{"compound": "Hf3B2", "space_group": "No. 127", "method": "OFR2", "calculated band gap [eV]": 0.00}
{"compound": "Zr2MnIr2CuAl2", "space_group": "No. 42", "method": "MACE-MPA-0 (machine-learned potential)", "volume [Å³ per atom]": 15.5}
{"compound": "ordered Mg0.25Hg0.5Zn0.25Te", "space_group": "No. 160", "method": "r²SCAN", "volume [Å³ per atom]": 33.3}
{"compound": "W6CoPtNi4", "space_group": "Amm2", "method": "r²SCAN", "ΔHf [eV/atom]": 0.07}
{"compound": "C3H3N3S3", "space_group": "P-1", "system": "at 1 GPa", "method": "HSE06+D3(BJ)", "calculated direct band gap [eV]": 3.067}
{"compound": "ordered PbSe0.8Te0.2", "space_group": "No. 187", "method": "HSE", "calculated band gap [eV]": 1.23}
{"compound": "Au3Ag", "space_group": "No. 139", "method": "GGA-PBEsol", "DOS within ~0.2 eV of EF [states/eV per atom]": 0.273, "⟨vF⟩ [10⁵ m/s]": 12.22, "GH [GPa]": 30.54, "isotropic Young's modulus in the Voigt–Reuss–Hill (VRH) scheme [GPa]": 86.16, "C11 [GPa]": 184.0, "C12 [GPa]": 148.0}
{"compound": "CaAgBi", "space_group": "No. 186", "system": "at 2 GPa", "method": "DFT-LDA", "volume [Å³ per atom]": 24.1}
{"compound": "Hf3Si3N8", "space_group": "No. 146", "system": "+4.5% biaxial strain in the (0001) plane, other dimensions held", "method": "HSE06@PBE", "calculated band gap [eV]": 3.73}
{"compound": "W3Pt", "space_group": "Pm-3n", "system": "-1% biaxial strain in the (001) plane", "method": "HSE", "DOS within ~0.2 eV of EF [states/eV per atom]": 0.644}
{"compound": "W2MoNi", "space_group": "Fm-3m", "method": "BEEF-vdW", "C11 [GPa]": 246.6, "C12 [GPa]": 258.8, "C44 [GPa]": 119.7}
{"compound": "Mn2Co3Sn", "space_group": "P-3m1", "method": "r²SCAN", "mass per unit volume [g/cc]": 8.856, "average nearest-neighbour interatomic distance [Å]": 2.482, "a-axis lattice constant [Å]": 4.136, "unit-cell parameter c [Å]": 5.130, "Sn-site bond length averaged over the 8 nearest neighbours [Å]": 2.567}
{"compound": "CoPt6Sn", "space_group": "No. 123", "system": "+2% biaxial strain in the (001) plane", "method": "N12", "DOS within ~0.2 eV of EF [states/eV per atom]": 1.155, "degree of spin polarisation around EF [%]": -32.79, "largest single-site spin moment (m_max) [μ_B]": 1.998, "energy difference ΔE with respect to the unstrained lattice [meV/atom]": 7.460, "direction-averaged in-plane stress σip (positive for tension) [GPa]": 3.684}
{"compound": "Ca2Cu3Ga", "space_group": "R-3m", "method": "r²SCAN", "volume [Å³ per atom]": 17.7}
{"compound": "Sr2CuSeO6", "space_group": "I4/m", "method": "GGA-PBEsol", "ΔHf [eV/atom]": -1.68}
{"compound": "La2Al3LuO9", "space_group": "No. 156", "method": "HSE06+BSE", "refractive index n at 589 nm with electron-hole interaction": 2.147}
{"compound": "ordered CoGa0.75Al0.25", "space_group": "No. 166", "system": "at 4.5 GPa", "method": "GGA-PBEsol", "volume [Å³ per atom]": 11.2}
{"compound": "ordered SnTaTe0.25Se0.75", "space_group": "No. 107", "method": "rVV10", "volume [Å³ per atom]": 24.4}
{"compound": "FeRhNi4", "space_group": "Amm2", "method": "BEEF-vdW", "DOS within ~0.2 eV of EF [states/eV per atom]": 0.935, "degree of spin polarisation around EF [%]": -61.77, "largest single-site spin moment (m_max) [μ_B]": 2.831}
{"compound": "Ag5Sn3", "space_group": "No. 12", "method": "PET-OMAD-S (machine-learned potential)", "volume [Å³ per atom]": 19.8}
{"compound": "Rb3NbO4", "space_group": "No. 121", "method": "GGA-PBEsol", "B0 [GPa]": 32}
{"compound": "HfPd", "space_group": "No. 129", "method": "SCAN", "DOS within ~0.2 eV of EF [states/eV per atom]": 0.826, "⟨vF⟩ [10⁵ m/s]": 2.792}
{"compound": "MoC", "space_group": "P-6m2", "system": "on the lattice of VC", "method": "GGA-PBEsol", "C13 [GPa]": 355.1, "C33 [GPa]": 1359, "C44 [GPa]": 386.4, "Poisson's ratio νH in the Hill approximation": 0.260, "vL (polycrystal) [km s⁻¹]": 10.28, "aggregate shear-wave velocity VS [km s⁻¹]": 5.855, "experimental value": "unstrained MoC (hexagonal): Poisson's ratio = 0.204"}
{"compound": "Ta2Nb2VN5", "space_group": "No. 187", "method": "r²SCAN", "calculated band gap [eV]": 0.00}
{"compound": "ordered Al0.5In0.5CrO4", "space_group": "No. 164", "system": "on the lattice of ScInCr2O8", "method": "HSE", "calculated band gap [eV]": 2.75}
{"compound": "Ni4Rh", "space_group": "No. 87", "method": "optPBE-vdW", "ΔHf [eV/atom]": 0.01}
{"compound": "MgTaPtAu", "space_group": "No. 123", "method": "r²SCAN", "volume [Å³ per atom]": 16.7}
{"compound": "Y2Zn17", "space_group": "No. 166", "system": "+1.2% biaxial strain in the (0001) plane", "method": "DFT-LDA", "volume [Å³ per atom]": 14.3, "experimental value": "unstrained Y2Zn17 (R-3m): volume = 16.07 Å³/atom (diffraction)"}
{"compound": "YPdGeSi", "space_group": "No. 63", "system": "on the lattice of YNiGeSi", "method": "r2SCAN-L", "DOS within ~0.2 eV of EF [states/eV per atom]": 0.320}
{"compound": "chalcopyrite AgGaS2", "system": "+3.6% biaxial strain in the (100) plane, other dimensions held", "method": "r²SCAN", "hole conductivity effective mass (directional harmonic mean) [m_e]": 0.522, "median energy of optical transitions [eV]": 5.756, "energy difference ΔE with respect to the unstrained lattice [meV/atom]": 22.63, "direction-averaged in-plane stress σip (positive for tension) [GPa]": 4.454}
{"compound": "Mg3Cd3S4Se2", "space_group": "No. 156", "system": "+3% biaxial strain in the (0001) plane", "method": "HSE", "calculated direct band gap [eV]": 2.413, "hole conductivity effective mass (directional harmonic mean) [m_e]": 0.558, "energy difference ΔE with respect to the unstrained lattice [meV/atom]": 12.14, "direction-averaged in-plane stress σip (positive for tension) [GPa]": 2.587}
{"compound": "Cu2SnTe3", "space_group": "No. 36", "system": "+2% biaxial strain in the (001) plane, other dimensions held", "method": "HSE", "remark": "doubtful", "calculated band gap [eV]": 0.37}